When Zr2VFe3 (R-3m) (spins 120° order) is calculated with BLYP, the electronic DOS in a window of about ±0.2 eV centered on the Fermi energy is 1.110 states/eV per atom and the largest local spin magnetic moment μ_spin is 0.014 μ_B. When lanthanum scandium aluminum oxide (La2ScAlO6) (No. 148) is calculated with HSE06, the calculated smallest valence-to-conduction band gap at the same k-point is 6.195 eV and the optical transition energy (median) is 10.48 eV. When In3Al4P4As3 (No. 160) (at 4.5 GPa) is calculated with r2SCAN, the calculated smallest valence-to-conduction band gap at the same k-point is 1.464 eV. We ran LDA on intermetallic CoAu3 (No. 139) (remark: not the ground state) and found that its net magnetization is 0.4 μ_B/atom. We ran HSE06+D3 on gallium aluminum selenide (GaAlSe2) (No. 187) and found that its elastic constant C33 is 22.02 GPa, its elastic constant C44 is 4.79 GPa and its Voigt-Reuss-Hill Poisson ratio ν_VRH is 0.251. When intermetallic CrPt2Cd (No. 123) (on the lattice of CrPt2Ag) is calculated with PBEsol, the polycrystalline shear wave velocity is 2.441 km/s and the Debye temperature from elastic constants is 332.9 K. When potassium ruthenium oxide (KRuO3) (No. 14) (+0.5% biaxial strain in the (001) plane) is calculated with optPBE-vdW, the largest local spin magnetic moment μ_spin is 0.613 μ_B. We ran OFR2 on Bi2Au2Sn (P3m1) and found that its electronic DOS in a window of about ±0.2 eV centered on the Fermi energy is 0.557 states/eV per atom. When Sn3S2Se2Te2 (P3m1) is calculated with r2SCAN+D3(BJ) (remark: doubtful), the lattice parameter c is 18.99 Å. When zinc aluminum tin nitride (ZnAl2SnN4) (No. 6) (Pm order with 62% unlike pairs) is calculated with AM05+U (remark: doubtful: it includes the strain energy of another functional's geometry), the E_rel (reference: Pm ordering, 46% unlike pairs) is 5.142 meV atom⁻¹. When ZnIn4P4Se (No. 160) (+2.4% biaxial strain in the (0001) plane) is calculated with r2SCAN50 (remark: doubtful: the k-mesh, or the interpolation on it, may be too coarse), the calculated Eg is 3.3 eV. When BaSrPd2Rh4In8 (No. 10) is calculated with r2SCAN, the mass per unit volume is 8.200 g/cm³, the average nearest-neighbor distance ⟨dNN⟩ is 2.837 Å, the cell length a is 7.881 Å, the b lattice parameter is 4.503 Å, the lattice parameter c is 10.45 Å and the ∠(a, c) of the conventional cell is 105.1 °. When Ni5Cu4Ge2Sb (P3m1) is calculated with vdW-DF (remark: doubtful: the cells may differ in a second way, such as a distortion that only some of them made, so their differences needn't come from the stated change), the electronic DOS in a window of about ±0.4 eV centered on the Fermi energy is 0.494 states/eV per atom. When ScBi3Sb2S9 (P3m1) is calculated with MACE-MPA-0+D3(BJ) (machine-learned potential), the elastic constant C44 is 13.38 GPa and the Voigt-Reuss-Hill Poisson ratio ν_VRH is 0.299. When HgCd5Se3Te3 (No. 6) is calculated with r2SCAN, the V/N is 32 Å3/atom. We ran PBEsol on BaLaS2F (No. 129) and found that its directionally averaged hole effective mass (harmonic mean) is 1.320 m₀. When TiMnFe2Ir2Al2 (No. 115) (P-4m2 order with 100% unlike pairs) is calculated with PBEsol+DMFT, the largest local d moment surviving at long times in the paramagnet is 3.004 μ_B and the maximum instantaneous local moment of a d shell is 3.279 μ_B. We ran HSE06 on potassium cadmium chromium bromide (KCdCrBr6) (No. 149) (-0.5% biaxial strain in the (0001) plane) and found that its largest local spin magnetic moment μ_spin is 3.056 μ_B, its strain energy per atom is 0.207 meV atom⁻¹ and its avg. in-plane stress (+ = tension) is -0.192 GPa. We ran GFN1-xTB (tight binding) on Ge4Si3C (R3m) (+3% biaxial strain in the (11-20) plane) and found that its V/N is 21 Å3/atom. When intermetallic TiCr2 (No. 227) (at 8 GPa) is calculated with r2SCAN-L, the V/N is 13 Å3/atom. In experiments on TiCr2 (P63/mmc) at ambient pressure, the volume is 14.05 Å³/atom (diffraction). We ran LDA on Al2GaPAs2 (Imm2) (remark: doubtful: it includes the strain energy of another functional's geometry) and found that its formation enthalpy is -0.4 eV atom⁻¹. We ran r2SCAN on Ga7P6Sb (No. 160) and found that its V/N is 21 Å3/atom. We ran PET-MAD-S 1.6 (machine-learned potential) on zirconium zinc carbide (Zr5Zn2C3) (No. 166) (remark: without LO-TO splitting) and found that its highest-frequency Γ mode without LO–TO splitting is 552 cm⁻¹. We ran LDA on GaSF (No. 156) and found that its V/N is 18 Å3/atom. We ran HSE06 on intermetallic AlNb2Mo (No. 123) (remark: doubtful: it includes the strain energy of another functional's geometry) and found that its formation enthalpy is -0.2 eV atom⁻¹. When YLi2Ga2 (I4/mmm) is calculated with MS-PBEl (remark: doubtful: it includes the strain energy of another functional's geometry), the formation enthalpy is -0.3 eV atom⁻¹. When intermetallic Mo3Au5 (No. 65) (on the lattice of Cr3Au5) is calculated with PBEsol (remark: doubtful: a control may not isolate what it is meant to, or may not be quite as described), the electronic DOS in a window of about ±0.2 eV centered on the Fermi energy is 0.945 states/eV per atom. When intermetallic Ag4Cu3 (No. 139) is calculated with HSE06, the electronic DOS in a window of about ±0.2 eV centered on the Fermi energy is 0.241 states/eV per atom. When RbGeCl3 (Cmcm) is calculated with HSE06, the V/N is 28 Å3/atom. Measurements on RbGeCl3 (P21/m) find a volume of 30.86 Å³/atom (diffraction). We ran rev-vdW-DF2 on Zr3Te4 (R-3m) and found that its electronic DOS in a window of about ±0.2 eV centered on the Fermi energy is 0.993 states/eV per atom. We ran r2SCAN on D019 Ti3Sn (No. 194) (-1% biaxial strain in the (0001) plane) and found that its V/N is 18 Å3/atom. When barium indium oxide (Ba3In2O6) (No. 139) (+1.5% uniaxial strain along [100]) is calculated with PBEsol, the V/N is 17 Å3/atom. Measurements on unstrained Ba3In2O6 (I4/mmm) find a volume of 17.33 Å³/atom (diffraction).